First-principles data

MoSi2-type Au2Al in I4/mmm ((001) in-plane biaxial strain of +1%) was studied in MACE-MPA-0 (machine-learned potential) (remark: without LO-TO splitting), where its ω_max(Γ) equals 173 cm-1.

orthorhombic NbMoPtAl5 in Pmm2 was studied in DFT-PBEsol (remark: without LO-TO splitting), where its ω_max(Γ) equals 384 cm-1.

Within DFT-PBEsol, monoclinic CsK2Rb2F5 in C2/m (under uniaxial strain of -2% in the [001] direction) (remark: without LO-TO splitting) is found to have an ω_max(Γ) of 243 cm-1.

Within DFT (LDA), 3R-MoSe2 in R3m (-2% uniaxial strain along [11-20]) (remark: without LO-TO splitting) is found to have an ω_max(Γ) of 350 cm-1. Measurements on MoSe2 (bilayer, P63/mmc) find a highest zone-centre phonon of 354 cm⁻¹ (few layers, 2 layers, 4 K, near-resonant Raman).

trigonal InGa5P5Sb in P3m1 ((0001) in-plane biaxial strain of +2.4%) was studied in SevenNet-0 (machine-learned potential) (remark: without LO-TO splitting), where its ω_max(Γ) equals 336 cm-1.

orthorhombic CuC2N3 in Cmcm ((001) in-plane biaxial strain of -1%) was studied in rVV10 (remark: without LO-TO splitting), where its ω_max(Γ) equals 2326 cm-1. As measured, unstrained CuC2N3 (Cmcm) has a highest zone-centre phonon of 2294 cm⁻¹ (powder, Raman and infrared spectroscopy).

alpha-Pt2Si ((100) in-plane biaxial strain of +2.4%) was studied in DFT-r2SCAN (remark: without LO-TO splitting), where its ω_max(Γ) equals 325 cm-1.

Within DFT-r2SCAN, orthorhombic TiCuZnCd in Pmmm (remark: without LO-TO splitting) is found to have an ω_max(Γ) of 263 cm-1.

hexagonal Cu3InSb in P-6m2 was studied in DFT-PBEsol (remark: without LO-TO splitting), where its ω_max(Γ) equals 214 cm-1.

Within DFT-r2SCAN, rhombohedral Ag8SF6 in R-3 ((10-10) in-plane biaxial strain of +0.5%) (remark: without LO-TO splitting) is found to have an ω_max(Γ) of 354 cm-1.

rhombohedral Hg4CdSeTe4 in R3m was studied in DFT-r2SCAN (remark: without LO-TO splitting), where its ω_max(Γ) equals 159 cm-1.

tetragonal Ba2GeSiN4 in I-4 was studied in r²SCAN+D3(BJ) (remark: without LO-TO splitting), where its ω_max(Γ) equals 895 cm-1.

Within PET-MAD-S 1.6 (machine-learned potential), scheelite CaWO4 (remark: without LO-TO splitting) is found to have an ω_max(Γ) of 934 cm-1. When it is measured, the highest zone-centre phonon is 912 cm⁻¹ (scheelite, single crystal, Raman, Ag mode).

Within DFT-PBEsol, InVO4 in Cmcm (+2.25% shear strain between [010] and [001]) (remark: without LO-TO splitting) is found to have an ω_max(Γ) of 929 cm-1. In experiments on unstrained InVO4 (Cmcm), the highest zone-centre phonon is 918 cm⁻¹ (Raman).

Within DFT-r2SCAN, tetragonal PdAuIn2 in P4/mmm (remark: without LO-TO splitting) is found to have an ω_max(Γ) of 153 cm-1.

Within WC, rhombohedral BaVF6 in R-3m (remark: without LO-TO splitting) is found to have an ω_max(Γ) of 621 cm-1.

orthorhombic ZrIr2 in Cmmm (at the lattice parameters of TiIr2) was studied in DFT-r2SCAN (remark: without LO-TO splitting), where its ω_max(Γ) equals 294 cm-1.

Within AM05, cubic PtAgZn2 in Fm-3m (remark: without LO-TO splitting) is found to have an ω_max(Γ) of 195 cm-1.

BaTiF6 in Fm-3m was studied in PET-MAD-S 1.6 (machine-learned potential) (remark: without LO-TO splitting), where its ω_max(Γ) equals 637 cm-1.

Within SevenNet-l3i5 (machine-learned potential), orthorhombic Ca2PdO4 in Cmmm (remark: without LO-TO splitting) is found to have an ω_max(Γ) of 496 cm-1.

Within HSE06+D3(BJ), orthorhombic NbWS4 in Amm2 (remark: doubtful; without LO-TO splitting) is found to have an ω_max(Γ) of 456 cm-1.

Within DFT-r2SCAN, WPdNi in Cmcm (remark: without LO-TO splitting) is found to have an ω_max(Γ) of 277 cm-1.

Cs2LiTlCl6 in Fm-3m (+1.5% biaxial strain in the (001) plane) was studied in DFT-PBEsol (remark: without LO-TO splitting), where its ω_max(Γ) equals 257 cm-1.

Pt2Ni2CuRu3 in Fmmm (+2% biaxial strain in the (001) plane) was studied in PET-MAD-S 1.6 (machine-learned potential) (remark: without LO-TO splitting), where its ω_max(Γ) equals 253 cm-1.